First-principles data

According to HSE06@PBE, a (112̄0)-oriented surface of CdMgS₂ (space group R3̄m) (film thickness 11.4 Å) has an ionization energy of 5.80 eV.

At the PBE+D3 level, a sheet of In2SeS (space group R3m) (1 layer) shows a calculated VBM–CBM gap of 1.76 eV.

According to LDA, a (1 1 0)-oriented surface of Sn₂Ni₃Sb₂ (space group C2/m) (film thickness 11.3 Å) has a mean nearest-neighbor separation of 2.490 Å, a distance between the top and bottom atomic planes of the slab of 10.54 Å and a closest atom–atom distance of 2.456 Å.

At the PBEsol level, Cl substituting for P in LiFeP (space group P4/nmm) (1 in 8) shows an electronic DOS in a window of about ±0.4 eV centered on the Fermi energy of 0.448 states/eV per atom.

At the r2SCAN level, Ta₂YLaO₈ (space group C2) (remark: doubtful: it includes the strain energy of another functional's geometry) shows a formation energy of -3.55 eV per atom.

According to LDA, a sheet of CdI2-type FeBr2 (space group P-3m1) (3 layers) has a magnetization M of 1.33 μB per atom.

At the HSE06@PBE level, a (101̄0)-oriented surface of wurtzite CdSe (space group P6₃mc) (film thickness 11.2 Å) shows an electron affinity χ of 4.28 eV. In the lab, CdSe (wurtzite, P63mc) shows an electron affinity of 4.95 eV (300 K).

At the PBE+D3(BJ) level, a sheet of In3Te4 (space group R-3m) (2 layers) shows an electronic DOS in a window of about ±0.2 eV centered on the Fermi energy of 0.221 states/eV per atom.

At the rev-vdW-DF2 level, a nanosheet of SnPbS₂ (space group P2₁/m) (2 monolayers) shows a mean nearest-neighbor separation of 2.661 Å, a geometric thickness (center to center of the outermost atoms) of 8.599 Å and an average spacing between adjacent layers of 5.657 Å.

At the PBEsol level, the S_N defect (site 2 of 2) in beta-Si₃N₄ (1 of 16 replaced) shows a calculated largest Eg near the Fermi energy of 1.846 eV and a calculated gap between the highest occupied and lowest unoccupied levels of 0.417 eV. When undoped Si3N4 (amorphous) is measured, the band gap is 5.0 eV (approximate value).

According to HSE06@PBE, the (10-10) surface of BaCa2F6 (space group P-3m1) (10.5 Å film) has an electron affinity χ of 1.01 eV.

According to optB88-vdW, the (100) surface of AlWMo (space group I4mm) (8.1 Å film) has an electronic DOS in a window of about ±0.2 eV centered on the Fermi energy of 0.799 states/eV per atom.

According to PBEsol, a (101̄0)-oriented surface of AlScN₂ (space group R3̄m) (film thickness 5.3 Å) has an electron affinity χ of 3.72 eV.

According to WC, AlB2-type YB₂ (space group P6/mmm) has an electronic DOS in a window of about ±0.4 eV centered on the Fermi energy of 0.339 states/eV per atom.

According to PBE+D3(BJ), MgCd2Cl6 (space group P-31m) has a formation energy of -1.48 eV per atom.

According to PBEsol, Ru₂SrAs₂ (space group I4/mmm) has an atomic volume of 19.1 Å3/atom.

At the MS2 level, MgZnSi2O6 (space group R3) (remark: doubtful: it includes the strain energy of another functional's geometry) shows a formation energy of -2.42 eV per atom.

According to PBEsol, Se substituting for I in a sheet of ZnI2 (1 in 24) has an energy of substitution of 1.45 eV.

At the SCAN level, AuAgK₄Sb₂ (space group C2/m) (remark: doubtful: it includes the strain energy of another functional's geometry) shows a formation energy of -0.55 eV per atom.

At the r2SCAN+rVV10 level, Sn₄Au₄Sc₃Lu (space group P4̄3m) shows a speed of sound (shear waves, polycrystal) of 2.324 km/s and an elastic-constant Debye temperature TD of 272.8 K.

At the PBE level, the Cd_Tl defect in AuCu3-type Tl₃La (1 of 24 replaced) shows an energy of substitution of 0.13 eV.

At the r2SCAN level, Lu₂Si₄TaNbO₁₆ (space group P4̄m2) shows an electron band mass of 2.07 mₑ.

At the LDA level, a (101̄0)-oriented surface of wurtzite MgSe (film thickness 3.7 Å) shows a calculated VBM–CBM gap of 3.16 eV. In the lab, bulk MgSe (zinc blende, F-43m) shows a band gap of 4.05 eV (300 K).

At the LDA level, a nanosheet of YCl (space group R3̄m) (layer count 1) (remark: doubtful: it includes the strain energy of another functional's geometry) shows a formation energy of -1.61 eV per atom.

According to PBEsol, the Ta_Ti defect in Ti₂ZrHfSi₈ (space group Cm) (1 of 4 replaced) has an electronic DOS in a window of about ±0.4 eV centered on the Fermi energy of 0.328 states/eV per atom.

At the PW91 level, ZrTiSi2 (space group Pmc21) (remark: doubtful: it includes the strain energy of another functional's geometry) shows a formation energy of -0.79 eV per atom.

At the PBEsol level, a (0 1 0)-oriented surface of NiPtGe₂ (space group P2₁/c) (film thickness 14.8 Å) shows an electronic DOS in a window of about ±0.2 eV centered on the Fermi energy of 0.391 states/eV per atom.

At the PBE level, a neutral Ni vacancy (site 1 of 2) in Ni3Fe (space group I4/mmm) (32-atom cell, Ni-rich) shows an E_form of 1.48 eV.

According to r2SCAN+rVV10, a nanosheet of H₂NiO₂ (space group P3̄m1) (layer count 1) has an ionization energy of 2.88 eV.

According to rev-vdW-DF2, BN (space group Fmm2) has a calculated direct band gap of 4.530 eV. Measurements on BN (hexagonal layered, P63/mmc) find a smallest direct gap of 6.36 eV (film, 300 K, photocurrent excitation spectroscopy).

According to r2SCAN, the neutral v_Cl defect (site 2 of 2) in RbCsO₆Cl₂ (space group R3m) (30-site supercell, all Δμ = 0 relative to the elemental phases) (remark: doubtful: it includes the strain energy of another functional's geometry) has an E_form of 1.66 eV.

According to PBEsol, Ba2ZrTiO6 (space group P4mm) has a lattice constant a of 5.739 Å and a length of lattice vector c of 4.174 Å.